Calculated properties

We ran HSE06 on a neutral Al vacancy (V$_{Al}$) in cubic AlZnY$_{2}$ (#225) (32-atom supercell, referenced to the pure elements) (remark: doubtful: it includes the strain energy of another functional's geometry) and found that its defect formation enthalpy ΔH$_{f}$ is 2.07 eV.
When a neutral vanadium vacancy (Vac$_{V}$) in tetragonal Al$_{2}$VHf (#123) (32-atom supercell, referenced to the pure elements) is calculated with SG4, the defect formation enthalpy ΔH$_{f}$ is 1.03 eV.
When hexagonal elemental tin (Sn) (#194) is calculated with PBEsol, the electronic density of states near the Fermi level (within about 0.2 eV) is 0.050 states/eV per atom.
We ran r2SCAN+SOC on a neutral Zr vacancy (site 2 of 2) in Zr2Ti3NbN6 (Pm) (24-atom cell) and found that its electronic density of states near the Fermi level (within about 0.4 eV) is 0.352 states/eV per atom.
When orthorhombic CdBa$_{2}$S$_{3}$ (#62) is calculated with r2SCAN, the unit cell dimension a is 8.985 Å, the b-axis length is 4.367 Å and the c-axis length is 17.38 Å. As measured, it has a = 8.915, b = 4.336, c = 17.244 Å (on the paper's own axes).
When a neutral La vacancy (V$_{La}$) in rhombohedral LaHCl$_{2}$ (#160) (28-atom host supercell) is calculated with rVV10, the average outward relaxation of the first-neighbor shell around the defect is -0.689 Å and the maximum displacement of a host atom from its unrelaxed position is 2.332 Å.
We ran r2SCAN on orthorhombic Co$_{6}$V$_{2}$MnGe$_{3}$ (#71) and found that its computed electronic band gap is 0.00 eV.
When the double perovskite WNiCa$_{2}$O$_{6}$ (010) surface (slab thickness = 11.0 Å) is calculated with HSE06, the computed electronic band gap is 3.32 eV.